Q: What does r2SCAN meta-GGA give for tetragonal K₂Na₅O₂I₃ (I4/mmm)?
A: The mean atomic volume is 25 Å³/atom.

Q: What does r2SCAN+rVV10 give for rhombohedral Eu₂PBr (R3̄m)?
A: The mean atomic volume is 28 Å³/atom.
When it is measured, the volume is 30.39 Å³/atom (diffraction).

Q: What does DFT (PBE) give for tetragonal La₃In₄Ge (I4/mcm)?
A: The mean atomic volume is 29 Å³/atom.

Q: What does r2SCAN meta-GGA give for monoclinic CdAs₂P₂ (P2₁/c)?
A: The mean atomic volume is 23 Å³/atom.